Calculations on BaCaW2O8 (space group I-4m2) with DSH yield a calculated VBM–CBM gap of 8.26 eV.

Calculations on Be$_{2}$SiCN$_{4}$ (space group #24) with GGA-PBEsol yield a formation energy per atom of -0.77 eV per atom.

Calculations on 3R-MoS2 (space group R3m) (-2% uniaxial strain along [1-100]) with r2SCAN+D3(BJ) yield a calculated VBM–CBM gap of 1.04 eV.

Calculations on ZrTiAg$_{2}$Cu$_{2}$In$_{2}$ (space group #115) with HSE03+SOC yield a DOS within ~0.2 eV of E$_{F}$ of 0.399 states/eV per atom.

With HSE, we obtain for Pt3Au2 (space group R-3m) (+3% shear strain between [11-20] and [0001]) a DOS within ~0.2 eV of E$_{F}$ of 0.698 states/eV per atom, an energy relative to the unstrained structure of 1.101 meV atom⁻¹ and a stress in shear of 0.754 GPa.

Calculations on BaPt$_{5}$ (space group #191) with RPA@r2SCAN yield a formation energy per atom of -0.50 eV per atom.

With MS-B86bl, we obtain for CoV (space group #221) a volume per atom of 12.1 Å³/atom.

With GGA-PBEsol, we obtain for Mg$_{2}$Cu$_{6}$B (space group #225) a volume per atom of 12.3 Å³/atom.

Calculations on cobalt phosphoselenide (space group #31) with r²SCAN yield an a-axis length of 3.478 Å, a b lattice parameter of 4.605 Å, a length of lattice vector c of 5.568 Å, a mass density of 6.289 g/cm3 and a mean distance to the closest neighbouring atom of 2.270 Å. Experiment gives CoPSe (pyrite type, high-pressure modification, Pa-3) a density of 6.29 g/cm³ (298 K, X-ray density).

Calculations on SrCa$_{2}$Zn$_{2}$ (space group #65) with SOGGA yield a DOS within ~0.2 eV of E$_{F}$ of 0.896 states/eV per atom.

Calculations on Nb$_{2}$Pb (space group #139) with r²SCAN yield a mass density of 10.94 g/cm3, a mean distance to the closest neighbouring atom of 2.920 Å, an a-axis length of 3.586 Å, a length of lattice vector c of 9.277 Å and a mean distance between the lead site and the 10 closest atoms of 3.014 Å.

With DFT-LDA, we obtain for LaAuSb (space group #186) a DOS within ~0.2 eV of E$_{F}$ of 0.556 states/eV per atom.

Calculations on monoclinic RbK₂NaBr₄ (space group #10) (+1.5% biaxial strain in the (001) plane) with GGA-PBEsol yield a low-frequency dielectric constant of 7.7.

Calculations on trigonal BiGaWO₆ (bismuth gallium tungsten oxide) (space group P312, No. 149) with GGA-PBEsol yield a θ$_{D}$ from elastic constants of 392.9 K.

Calculations on NiNb2O6 (space group C2/m) with r²SCAN yield a lowest zone-center optical phonon frequency (negative if imaginary) of -108.0 cm^-1.

With vdW-DF-C09, we obtain for Ca$_{2}$RhZn$_{3}$ (space group #166) a formation energy per atom of -0.42 eV per atom.

Calculations on Ag3PdCu2Sn2 (space group Amm2) with HISS yield a calculated VBM–CBM gap of 0.00 eV.

Calculations on potassium lutetium sulfide (space group #166) with SOGGA yield a calculated VBM–CBM gap of 2.05 eV. As measured, KLuS2 (R-3m) has an optical gap of 4.03 eV (at room temperature, by photoluminescence excitation, on Eu-doped single-crystalline platelets).

Calculations on Au$_{2}$In$_{2}$BiSb (space group #115) (+3% equibiaxial strain in (001), other strain components zero) with HSE yield a calculated VBM–CBM gap of 0.00 eV.

With DFT-LDA, we obtain for TiVSeTe$_{3}$ (space group #156) a magnetization M of 0.10 μB per atom.

With r²SCAN, we obtain for CdIn2Se4 (space group I-42m) a lowest zone-center optical phonon frequency (negative if imaginary) of 56.43 cm^-1.

With MACE-MPA-0 (machine-learned potential), we obtain for HfO2 (space group P42/nmc) a volume per atom of 11.3 Å³/atom. When HfO2 (P21/c) is measured, the volume is 11.53 Å³/atom (diffraction).

With GGA-PBEsol, we obtain for VWC (space group #157) a volume per atom of 11.5 Å³/atom.

With HISS, we obtain for BaScSiF (space group #129) (-0.75% equibiaxial strain in (100)) an energy relative to the unstrained structure of 0.836 meV atom⁻¹ and an average of the two in-plane principal stresses (tension taken as positive) of -0.718 GPa.